At the r²SCAN level, trigonal Ca3Al3Si2NbO14 in #150 shows a static dielectric constant ε_0 of 15.1. Measurements on it find a static permittivity of 17.7 (single crystal, along c, resonance method). According to PBEsol, cubic Mg3HgSe4 (magnesium mercury selenide) in #215 has a static dielectric constant ε_0 of 9.8. According to PBEsol, Sr2Sb2O2S3 in C2/m (-2.4% biaxial strain in the (001) plane) (remark: doubtful) has a static dielectric constant ε_0 of 62.7. According to r²SCAN, Ba3MoO6 in C2/m (+2% biaxial strain in the (010) plane) (remark: doubtful: two programs disagree under PBEsol) has a static dielectric constant ε_0 of 40.9. At the PBEsol level, orthorhombic Li3TaSe2Te2 in #35 (+1.5% [010] uniaxial strain) shows a static dielectric constant ε_0 of 4.8. At the PBEsol level, monoclinic Cd2Zn4S2TeSe3 in #5 (keeping the Mg2Zn4S2TeSe3 lattice) (remark: doubtful) shows a static dielectric constant ε_0 of 10.4. According to PBEsol, monoclinic LaCuSnS3 (lanthanum copper tin sulfide) in #11 ((001) in-plane biaxial strain of +1%) has a static dielectric constant ε_0 of 23.8. According to PBEsol, Cs2TaNbO6 in Imm2 (remark: doubtful: it relaxed to a cell whose proportions differ from the given one's by over 8%) has a static dielectric constant ε_0 of 8.4. According to r²SCAN, tetragonal NaBaSF in #129 (+2.4% [001] uniaxial strain) has a static dielectric constant ε_0 of 11.0. At the PBEsol level, monoclinic CsRb3Pd2Te4 (cesium rubidium palladium telluride) in #5 (remark: doubtful) shows a static dielectric constant ε_0 of 11.1. At the r²SCAN level, orthorhombic CsK2Br3 (cesium potassium bromide) in #71 shows a static dielectric constant ε_0 of 5.8. According to PBEsol, M'-type yttrium tantalate (+2% biaxial (100) strain at constant perpendicular cell length) has a static dielectric constant ε_0 of 18.8.